{"compound": "SrLaFeO₄ (strontium lanthanum iron oxide)", "space_group": "Cmcm", "method": "PW91", "volume per atom [Å^3/atom]": 14}
{"compound": "Ta₂Mo₂Co₁₁Ni intermetallic", "space_group": "Amm2", "system": "-0.75% biaxial strain in the (001) plane", "method": "PBEsol", "lattice constant a [angstrom]": 8.077, "b [angstrom]": 5.041, "lattice parameter c [angstrom]": 8.812, "mass density [g/cm3]": 11.67, "mean nearest-neighbour distance [angstrom]": 2.445, "shortest center-to-vertex distance in the Ta coordination polyhedron [angstrom]": 2.521}
{"compound": "ZrNb₃Si₄ (zirconium niobium silicide)", "space_group": "Pmm2", "method": "PBEsol", "mass density [g/cm3]": 6.276, "mean nearest-neighbour distance [angstrom]": 2.607, "lattice constant a [angstrom]": 3.592, "b [angstrom]": 7.607, "lattice parameter c [angstrom]": 4.670, "average Nb-site bond length (12 nearest neighbors) [angstrom]": 2.854}
{"compound": "AlGa₅P₄As₂", "space_group": "Cm", "method": "PBEsol", "remark": "doubtful", "static dielectric constant ε0": 13}
{"compound": "stishovite (SiO2)", "space_group": "P42/mnm", "system": "+1.2% uniaxial strain along [110]", "method": "PBE", "remark": "without LO-TO splitting", "highest-frequency Γ mode without LO–TO splitting [cm^-1]": 894, "measured": "unstrained SiO2 (P42/mnm): highest zone-centre phonon 966.2 cm⁻¹ (Raman)"}
{"compound": "PtCu intermetallic", "space_group": "P3m1", "method": "LDA", "volume per atom [Å^3/atom]": 13}
{"compound": "LaYAl₂O₆ (lanthanum yttrium aluminum oxide)", "space_group": "R32", "system": "-1% biaxial strain in the (0001) plane", "method": "LDA", "electron effective mass [m_0]": 1.22}
{"compound": "Ga₄Sb₃As", "space_group": "Pmm2", "method": "LDA", "volume per atom [Å^3/atom]": 26}
{"compound": "Ge3C", "space_group": "P-4m2", "method": "GFN1-xTB (tight binding)", "remark": "without LO-TO splitting", "highest-frequency Γ mode without LO–TO splitting [cm^-1]": 441}
{"compound": "AlGaAsSb", "space_group": "P3m1", "method": "LDA", "remark": "doubtful: the gap is so narrow that the bands may be inverted", "electron effective mass [m_0]": 0.13}
{"compound": "Li₄CaCdSi₂ (lithium calcium cadmium silicide)", "space_group": "R-3m", "method": "SevenNet-0 (machine-learned potential)", "softest optical mode frequency at q = 0 (negative if unstable) [cm^-1]": -53.17}
{"compound": "Cu2ZnSnS4", "space_group": "I-42m", "method": "CHGNet 0.3.0 (machine-learned potential)", "volume per atom [Å^3/atom]": 20, "measured": "Cu2ZnSnS4 (I-4): volume 20.02 Å³/atom (293 K, diffraction)"}
{"compound": "niobium diselenide", "system": "free-standing 2D crystal, -2.4% biaxial strain in its plane", "method": "PBEsol", "work function [eV]": 5.5}
{"compound": "ZrTi₃Si₄ (zirconium titanium silicide)", "space_group": "Pm", "system": "-0.5% biaxial strain in the (001) plane", "method": "r²SCAN", "calculated band gap [eV]": 0.0}
{"compound": "TiSn₃S₈ (titanium tin sulfide)", "space_group": "R-3m", "method": "LDA", "calculated smallest direct gap [eV]": 0.485}
{"compound": "Zn₅SeTe₄", "space_group": "R3m", "method": "Stillinger-Weber (force field)", "C44 [GPa]": 22.63}
{"compound": "HgZn₅Se₆ (mercury zinc selenide)", "space_group": "Pm", "system": "-1% biaxial strain in the (001) plane", "method": "Stillinger-Weber (force field)", "E(ε) − E(0) [meV/atom]": 1.740, "average in-plane stress (σxx + σyy)/2 (tensile > 0) [GPa]": -1.181}
{"compound": "cesium tetrachloropalladate(II)", "space_group": "P4/mmm", "method": "PBE", "lattice constant a [angstrom]": 7.601, "lattice parameter c [angstrom]": 4.754, "mass density [g/cm3]": 3.108, "mean nearest-neighbour distance [angstrom]": 2.695, "measured": "a = 7.416, c = 4.679 Å (diffraction), density 3.39 g/cm³ (tetragonal)"}
{"compound": "GeBi₄Te₇", "space_group": "P-3m1", "system": "-1.5% uniaxial strain along [1-100]", "method": "rVV10", "remark": "without LO-TO splitting", "highest-frequency Γ mode without LO–TO splitting [cm^-1]": 140}
{"compound": "GaAl2N3", "space_group": "Immm", "system": "+1.6% uniaxial strain along [100]", "method": "PBEsol", "volume per atom [Å^3/atom]": 9}
{"compound": "wurtzite AlAs", "space_group": "P63mc", "method": "vdW-DF-cx", "volume per atom [Å^3/atom]": 23, "measured": "AlAs (F-43m): volume 22.67 Å³/atom (diffraction)"}
{"compound": "Ba₃ZrTi₂O₉ (barium zirconium titanium oxide)", "space_group": "P4mm", "system": "+2.25% biaxial strain in the (001) plane, other dimensions held", "method": "PBEsol", "mean nearest-neighbour distance [angstrom]": 2.173, "shortest center-to-vertex distance in the O coordination polyhedron [angstrom]": 1.877, "d_max from O to its first coordination shell [angstrom]": 2.081}
{"compound": "BaPbZr₂O₆ (barium lead zirconium oxide)", "space_group": "P4/mmm", "method": "PW91", "calculated smallest direct gap [eV]": 3.595}
{"compound": "ZnSiN2", "space_group": "R-3m", "system": "+5.4% shear strain between [0001] and [11-20]", "method": "PBEsol", "orientationally averaged effective hole mass (harmonic average) [m_0]": 0.654, "E(ε) − E(0) [meV/atom]": 5.004, "shear stress component [GPa]": 3.385}